{"formula": "CdI2-type hafnium diselenide", "case": "uniaxially strained by -1.5% along [0001]", "xc": "DFT-LDA", "volume [Å³/atom]": 23}
{"formula": "Mg2PN3", "sg": "Cmc21", "case": "-2.4% biaxial strain in the (100) plane", "measured": "unstrained Mg2PN3 (Cmc21): volume = 10.87 Å³/atom (diffraction)", "xc": "GGA-PBEsol", "volume [Å³/atom]": 10}
{"formula": "Cs2PbO2", "sg": "P-1", "xc": "PET-OMAD-S (machine-learned potential)", "volume [Å³/atom]": 28}
{"formula": "SbGaSeTe2", "sg": "No. 160", "xc": "DFT-LDA", "volume [Å³/atom]": 26}
{"formula": "Cu3Au-type SnNi3", "case": "-0.5% equibiaxial strain in (001)", "measured": "unstrained SnNi3 (Pm-3m): volume = 13.03 Å³/atom (diffraction)", "xc": "GGA-PBEsol", "volume [Å³/atom]": 12}
{"formula": "Nb2BaLi2O7", "sg": "No. 139", "xc": "MACE-MPA-0 (machine-learned potential)", "volume [Å³/atom]": 13}
{"formula": "Cu2ZnO4", "sg": "I41/a", "xc": "DFT-LDA", "volume [Å³/atom]": 9}
{"formula": "Al3PtTi2", "sg": "No. 194", "case": "+2% equibiaxial strain in (0001)", "xc": "GGA-PBEsol", "volume [Å³/atom]": 16}
{"formula": "SrIr2B2", "sg": "Fddd", "case": "+4.5% biaxial strain in the (001) plane", "measured": "unstrained SrIr2B2 (Fddd): volume = 15.19 Å³/atom (diffraction)", "xc": "r²SCAN", "volume [Å³/atom]": 16}
{"formula": "SmCrTeO6", "sg": "P-31c", "xc": "PBE+U", "volume [Å³/atom]": 13}
{"formula": "Al3Rh6Y2B", "sg": "No. 187", "xc": "MACE-MPA-0 (machine-learned potential)", "volume [Å³/atom]": 16}
{"formula": "BiAu2In", "sg": "No. 59", "xc": "r²SCAN", "volume [Å³/atom]": 24}
{"formula": "Rh2SrSiGe", "sg": "No. 107", "xc": "GGA-PBEsol", "volume [Å³/atom]": 18}
{"formula": "Sn3GaPd2Sc3", "sg": "No. 174", "xc": "r²SCAN", "volume [Å³/atom]": 20}
{"formula": "Al3Ti6C2N", "sg": "No. 182", "case": "+1.5% equibiaxial strain in (0001)", "xc": "GGA-PBEsol", "volume [Å³/atom]": 14}
{"formula": "NbCuO3", "sg": "No. 12", "case": "uniaxially strained by +3% along [100]", "measured": "unstrained NbCuO3 (C2/m): volume = 13.54 Å³/atom (diffraction)", "xc": "r²SCAN", "volume [Å³/atom]": 14}
{"formula": "TiNi6Ga", "sg": "P4/mmm", "xc": "HSE12s", "volume [Å³/atom]": 11}
{"formula": "SrTiO3 (strontium titanate)", "sg": "No. 38", "measured": "SrTiO3 (Pm-3m): volume = 11.91 Å³/atom (diffraction)", "xc": "GGA-PBEsol", "volume [Å³/atom]": 12}
{"formula": "In2PSb", "sg": "P-4m2", "case": "at 4.5 GPa", "xc": "r2SCAN+SOC", "volume [Å³/atom]": 23}
{"formula": "Hg2ZnSSe2", "sg": "No. 156", "case": "at 3 GPa", "xc": "MS-B86bl", "volume [Å³/atom]": 20}
{"formula": "Sc2GeTe4", "sg": "Fd-3m", "xc": "GAM", "volume [Å³/atom]": 34}
{"formula": "Co3GaAl2", "sg": "I4/mmm", "case": "I4/mmm order with 67% unlike pairs", "xc": "N12", "volume [Å³/atom]": 11}
{"formula": "MoAg4", "sg": "I4/mmm", "xc": "PET-MAD-S 1.6 (machine-learned potential)", "volume [Å³/atom]": 17}
{"formula": "Co2CrGe", "sg": "No. 123", "case": "-0.8% equibiaxial strain in (110)", "xc": "GGA-PBEsol", "volume [Å³/atom]": 11}
{"formula": "SnHf2S5Te", "sg": "No. 156", "xc": "r2SCAN+D3(BJ)", "volume [Å³/atom]": 24}
{"formula": "PdCsO6Br", "sg": "No. 149", "case": "+1.5% equibiaxial strain in (11-20)", "xc": "vdW-DF-cx", "volume [Å³/atom]": 17}
{"formula": "SnIn2I4", "sg": "No. 12", "xc": "GGA-PBEsol", "volume [Å³/atom]": 43}
{"formula": "TaNb2MoC4", "sg": "P1", "case": "P1 order", "xc": "GGA-PBEsol", "volume [Å³/atom]": 11}
{"formula": "CdBa2Se3", "sg": "No. 62", "measured": "volume = 30.79 Å³/atom (diffraction)", "xc": "r²SCAN", "volume [Å³/atom]": 32}
{"formula": "Ge3STe2", "sg": "Cm", "xc": "HSE", "volume [Å³/atom]": 25}
{"formula": "Al5Ni2Hf", "sg": "No. 139", "xc": "r2SCAN+rVV10", "volume [Å³/atom]": 14}
{"formula": "Nb2WMo5", "sg": "Imm2", "xc": "MACE-MPA-0 (machine-learned potential)", "volume [Å³/atom]": 16}